| compound | space group | system | observed | theory | remark | result |
|---|---|---|---|---|---|---|
| MnIn$_{31}$As$_{31}$Te | #160 | - | - | r2SCAN+rVV10 | - | cell volume per atom 28.2 A^3/atom |
| Mg$_{5}$Mn$_{2}$O$_{8}$ | #71 | (110) slab | - | r2SCAN+U | - | E$_{surf}$ 1.00 J/m2 |
| BaCeO$_{2}$(O$_{2}$) | #131 | - | - | DFT-HSE06 | - | calculated E$_{gap}$ 3.68 eV |
| AgBe4VO7 | No. 186 | - | - | DFT-r2SCAN | - | calculated E$_{gap}$ 1.17 eV |
| Sc$_{3}$MgN | #221 | - | - | DFT-r2SCAN | - | magnetic moment per atom 0.00 μ_B/atom |
| AlSiCN | #31 | face: (1 0 0) | - | a search for surface states (r2SCAN) | - | calculated total extent of surface states into the band gap 1.04 eV; calculated band gap narrowing due to occupied surface states 0.59 eV; calculated intrusion of empty surface bands into the bulk gap 0.45 eV |
| Hf$_{4}$MoTe$_{4}$ | #87 | - | - | DFT-r2SCAN | - | bulk modulus B$_{0}$ 72 GPa |
| LaB3O6 | C2/c | F on O's site | - | the study of a defect (r2SCAN, against HSE06's band edges) | - | defect formation energy at mid-gap under the most favorable growth conditions 1.66 eV |
| SrCa2GeS4 | P3m1 | - | - | DD-r2SCANH with spin-orbit coupling | - | calculated E$_{gap}$ 2.16 eV |
| K$_{7}$Nb$_{8}$O$_{24}$ | #160 | - | - | DFT-r2SCAN | - | calculated E$_{gap}$ 0.00 eV |
| Sc3MoO6 | R-3 | - | - | r2SCAN+U (on a learned potential's structures, which DFT didn't relax again where its forces were small, with any size correction from that potential's own relaxations) | here with no correction for the supercell's size | E$_{m}$ (O vacancy, 3D) 1.27 eV |
| SrY$_{4}$Si$_{3}$O$_{13}$ | #147 | - | - | DFT-HSE06 | - | calculated E$_{gap}$ 6.48 eV |
| Hf3Si2 | P4/mbm | - | - | DFT-r2SCAN | - | magnetic moment per atom 0.00 μ_B/atom |
| germanium(II) sulfide | #148 | - | GeS (Pnma): formation enthalpy -69 kJ/mol (298 K) | r2SCAN+rVV10 | - | E$_{f}$ -0.25 eV per atom |
| PrPa$_{2}$O$_{6}$ | #164 | - | - | DFT-r2SCAN | 4f moments left out | largest atomic magnetic moment 0.37 μ_B; magnetic polarization J 0.00 T; unsigned degree of spin polarisation at E$_{F}$ 0.00 %; min(E$_{non}$-FM) − E$_{FM}$ -22 meV per magnetic atom |
| potassium vanadium trioxide | #8 | - | KVO3 (Pbcm): band gap 3.1 eV (powder, 295 K, diffuse reflectance) | DFT-HSE06 | - | calculated minimum vertical gap between the valence and conduction bands 3.21 eV |
| LuYAl2O6 | Pmn21 | - | - | DFT-r2SCAN | - | shear modulus G 126 GPa; Young's modulus 317 GPa |
| AgS$_{3}$ | #5 | - | - | r2SCAN+rVV10 | - | calculated E$_{gap}$ 1.13 eV |
| YCo$_{4}$B$_{2}$C | #65 | (101) slab | - | DFT-r2SCAN | - | work function Φ 4.12 eV |
| LiGeSi$_{3}$As$_{4}$ | #10 | - | - | DFT-HSE06 | - | calculated minimum vertical gap between the valence and conduction bands 1.69 eV |
| NbAsO$_{4}$ | #14 | - | - | DFT-r2SCAN | - | bulk modulus B$_{0}$ 62 GPa |
| Rh$_{2}$Mo$_{3}$O$_{12}$ | #60 | - | - | DFT-r2SCAN | - | shear modulus G 31 GPa; Young's modulus 74 GPa |
| NiPtAl2 | Fm-3m | (111) surface, no spin | - | DFT-r2SCAN | - | work function Φ 4.43 eV |
| Nb$_{2}$Mo$_{2}$O$_{11}$ | #44 | - | - | r2SCAN+rVV10 | - | shear modulus G 51 GPa; Young's modulus 127 GPa |
| Hg$_{6}$SiSe$_{8}$ | #111 | - | - | DFT-HSE06 | - | calculated E$_{gap}$ 0.66 eV |
| Ni$_{2}$SiAs | #14 | (100) slab, slab: large | - | DFT-r2SCAN | - | ΔE_H* (r2SCAN) 0.06 eV; ΔE_O* (r2SCAN) 0.96 eV; difference in adsorption energies (H minus O) at the r²SCAN level -0.91 eV |
| La$_{3}$IrO$_{7}$ | #63 | - | - | DFT-r2SCAN | - | Gibbs free energy of OH adsorption -0.66 eV; OER overpotential 1.08 V; Gibbs free energy change for converting adsorbed OH to adsorbed O 1.03 eV; distance of the descriptor ΔG(*O) − ΔG(*OH) from 1.6 eV 0.57 eV |
| Fe$_{5}$GeSi$_{2}$ | #63 | (001) slab | - | DFT-r2SCAN | - | E$_{surf}$ 1.65 J/m2 |
| InHf$_{4}$N$_{3}$ | #194 | - | - | DFT-r2SCAN | - | calculated E$_{gap}$ 0.00 eV |
| Ba$_{2}$ZnTeO$_{6}$ | #166 | - | - | a hybrid's calculation of manganese's light (HSE06 ΔSCF on r2SCAN+U's structure, scaled to measurement) | - | luminescence energy of divalent manganese 1.68 eV |
| Sc$_{2}$TaNbSi$_{4}$O$_{16}$ | #115 | - | - | DFT-r2SCAN | - | shear modulus G 114 GPa; Young's modulus 295 GPa |
| W3MoNi4Pd4 | Pmmm | - | - | DFT-r2SCAN | - | magnetic moment per atom 0.00 μ_B/atom |